{"formula": "BeZnSe2", "sg": "Pmc21", "xc": "MACE-MPA-0 (machine-learned potential)", "remark": "without LO-TO splitting", "maximum zone-center phonon frequency (no LO-TO splitting) [cm-1]": 498}
{"formula": "rhombohedral Rh2PtNiAl4", "sg": "R-3m", "xc": "r2SCAN", "remark": "without LO-TO splitting", "maximum zone-center phonon frequency (no LO-TO splitting) [cm-1]": 337}
{"formula": "Mg2NiN2", "sg": "C2/m", "case": "+1.5% biaxial strain in the (001) plane", "xc": "HSE06", "strain energy per atom [meV atom⁻¹]": 4.123, "mean in-plane stress (negative in compression) [GPa]": 3.542}
{"formula": "monoclinic ScAg3As2O8", "sg": "C2/m", "case": "6 GPa", "xc": "SevenNet-0 (machine-learned potential)", "softest optical mode frequency at q = 0 (negative if unstable) [cm-1]": -41.48}
{"formula": "Ti4Cu", "sg": "I4/m", "xc": "MACE-MPA-0 (machine-learned potential)", "E_f [eV per atom]": -0.02}
{"formula": "tetragonal BeZn4S5", "sg": "I-4m2", "case": "+1.2% (001) biaxial strain", "xc": "HISS", "remark": "without LO-TO splitting", "maximum zone-center phonon frequency (no LO-TO splitting) [cm-1]": 571}
{"formula": "monoclinic BaC2", "sg": "C2/c", "measured": "BaC2 (I4/mmm): highest zone-centre phonon = 1833 cm⁻¹ (Raman)", "xc": "r2SCAN", "remark": "without LO-TO splitting", "maximum zone-center phonon frequency (no LO-TO splitting) [cm-1]": 1895}
{"formula": "cubic LiZrIrSi", "sg": "F-43m", "xc": "PET-OMat-S (machine-learned potential)", "cell volume per atom [Å^3/atom]": 14.9}
{"formula": "CrB-type ZrPd", "xc": "r2SCAN+rVV10", "density of electronic states g(E) within roughly 0.2 eV on either side of the Fermi level [states/eV per atom]": 0.552, "mean magnitude of the group velocity on the Fermi surface [10⁵ m/s]": 3.392}
{"formula": "monoclinic Sn2O3", "sg": "P2_1/c", "xc": "r2SCAN", "cell volume per atom [Å^3/atom]": 14.0}
{"formula": "monoclinic ScInS3", "sg": "P2_1/m", "xc": "HSE06+D3", "average distance from In to its 4 nearest neighbors [Å]": 2.463}
{"formula": "GaAl4Sb5", "sg": "I-4m2", "xc": "PBEsol", "E_f [eV per atom]": -0.12}